When Y substituting for Ca in Ca2PtAu [Fm-3m] (1 in 16) is calculated with MS0 (remark: doubtful: it includes the strain energy of another functional's geometry), the substitution energy is -0.73 eV. We ran hybrid DFT (HSE06) on a lead substitutional on aluminum in rhombohedral AlPtMo3Nb3 [R3] (substituted fraction x = 1/4) and found that its substitution energy is 1.82 eV. We ran hybrid DFT (HSE06) on the (010) surface of Hg2Zn3S4Se [Cm] (3.9 Å film) and found that its ionization energy is 6.45 eV. We ran r²SCAN+rVV10 on a neutral iridium interstitial in rhombohedral InIrMg2O6 [R3] (pure-element reservoirs, 40-atom supercell) (remark: not the ground state; doubtful: it includes the strain energy of another functional's geometry) and found that its defect formation energy is 1.53 eV. We ran DFT-PBEsol on Ge substituting for In (next to 4 Au, 3 Sb and 3 Sn) in Au4In3SnSb4 [Cm] (1 in 9) and found that its substitution energy is 0.54 eV. We ran hybrid DFT (HSE06) on Ru4CuAl5 [P4/mmm] and found that its density of states within about 0.2 eV of the Fermi level is 0.390 states/eV per atom. When a zirconium substitutional on niobium in foordite Nb2SnO6 (Zr doping level: 25%) is calculated with HISS (remark: doubtful), the theoretical widest gap near the Fermi level is 1.356 eV. Experimentally, undoped Nb2SnO6 (C2/c) has an optical gap of 2.33 eV (roughly, with about 2.45 eV in most powders from a flux, at an unstated temperature, by diffuse reflectance). When the (11-20) surface of NbPtCu [P-6m2] (8.6 Å film) is calculated with r²SCAN+SOC, the density of states within about 0.2 eV of the Fermi level is 0.820 states/eV per atom. We ran DFT-PBEsol on the (100) surface plane of tetragonal Ga3V [I4/mmm] (3.7-Å-thick slab) and found that its work function is 4.47 eV. We ran r²SCAN+SOC on a neutral platinum monovacancy in tetragonal AlPtO4 [I41md] (pure-element reservoirs, 24-atom supercell) (remark: doubtful: it includes the strain energy of another functional's geometry) and found that its defect formation energy is 9.00 eV. When Ti substituting for V (site 1 of 2) in CaZrV2O8 [I-4m2] (1 in 6) is calculated with hybrid DFT (HSE06), the theoretical widest gap near the Fermi level is 3.703 eV, the theoretical gap between filled and empty levels is 0.000 eV, the net spin moment of the cell is 1 μB and the largest spin moment on one atom is 0.178 μB. When a nickel substitutional on indium in InP (substituted fraction x = 1/16) is calculated with DFT (r2SCAN) (remark: doubtful: the moment doesn't fit the electron count, so bands are partly filled on this k-mesh), the net spin moment of the cell is 2.841 μB and the largest spin moment on one atom is 1.286 μB.